Calculated properties

- wolframite InTaO4 [P2/c]: PBEsol volume 12.0 Å³ per atom [experiment: volume 11.98 Å³/atom (diffraction)]
- tetragonal intermetallic Nb₂Ru₃Al [P4/mmm]: PBEsol volume 14.7 Å³ per atom
- triclinic ordered FeSi₁.₅Ge₂.₅As₁.₅P₂.₅ [P1]: PBEsol+U volume 17.5 Å³ per atom
- cubic intermetallic FeCo₃ [Pm3̄m]: MEAM (force field) volume 11.3 Å³ per atom
- La6InGe2 [P-62m]: PBEsol volume 29.3 Å³ per atom
- monoclinic barium gold arsenide (BaAu₄As₂) [C2/m]: r2SCAN volume 24.7 Å³ per atom
- rock-salt LaTe [Fm-3m]: TM volume 33.2 Å³ per atom [experiment: volume 33.22 Å³/atom (diffraction)]
- monoclinic cesium vanadium chloride (CsVCl₆) [C2/m]: vdW-DF-C09 (remark: doubtful: it relaxed to a cell whose proportions differ from the given one's by over 8%) volume 26.4 Å³ per atom
- trigonal Cd₂MgSe₂Te [P3m1]: HSE06 volume 30.1 Å³ per atom
- cubic intermetallic TaMoNiAl [F4̄3m]: MACE-MPA-0 (machine-learned potential) volume 14.6 Å³ per atom
- pyrite-type O₂Sn: vdW-DF3-opt1 volume 11.2 Å³ per atom [experiment: O2Sn (P42/mnm): volume 11.92 Å³/atom (diffraction)]
- orthorhombic intermetallic Cu₄In₃Bi [Pmm2]: PBEsol volume 18.8 Å³ per atom
- orthorhombic Ca₂Co₂NSi [Immm]: r2SCAN volume 16.5 Å³ per atom
- RbAgHgSe2 [C2/m]: SevenNet-0 (machine-learned potential) (remark: doubtful: it relaxed to a cell whose proportions differ from the given one's by over 8%) volume 32.7 Å³ per atom
- Hf3S3Se2Te [Cm]: HSE06+D3 volume 25.3 Å³ per atom
- CaRuRhC2 [I-4m2]: PBEsol volume 13.7 Å³ per atom